DFT results

[DFT (PBE)] HfZrSn4S12, nanosheet, uniaxially strained by +1% along a shortest lattice vector: transverse in-plane strain ε_trans = -0.261 %
[DFT (PBEsol)] hexagonal LaCrGe3 (space group #194), ε = +3% along [11-20], all other strain components zero: density of states N(E) averaged over approximately EF ± 0.2 eV = 0.414 states/eV per atom, spin polarization around the Fermi energy = -28.41 %, largest single-site spin moment (m_max) = 1.554 μ_B [expt.: unstrained LaCrGe3 (hexagonal BaNiO3-type, P63/mmc): ordered moment 1.22 μB (for Cr, neutron diffraction)]
[rev-vdW-DF2] rhombohedral NaAl2As2 (space group #166): E_form = -0.3 eV per atom
[DFT (PBEsol)] Ta3VO10 (space group Pm): orientationally averaged effective hole mass (harmonic average) = 2.938 m_0
[HSE06 hybrid DFT] tetragonal Bi2FeAlO6 (space group #123) (remark: doubtful): net magnetic moment μ = 0.1 μB per atom
[DFT (PBE)] wurtzite magnesium oxide (space group #186), keeping the ZnO lattice: computed Eg = 3.7 eV [expt.: unstrained MgO (phase not stated): band gap 7.8 eV (bulk value, approximate)]
[WC] orthorhombic BaSrZr2O6 (space group #38), +3% (010) biaxial strain, out-of-plane dimension fixed: computed direct gap Eg,dir = 3.361 eV
[TPSS] h-boron nitride, biaxially strained by -0.5% in the (0001) plane: computed Eg = 3.7 eV [expt.: unstrained BN (hexagonal, P63/mmc): band gap 6.4 eV (approximate)]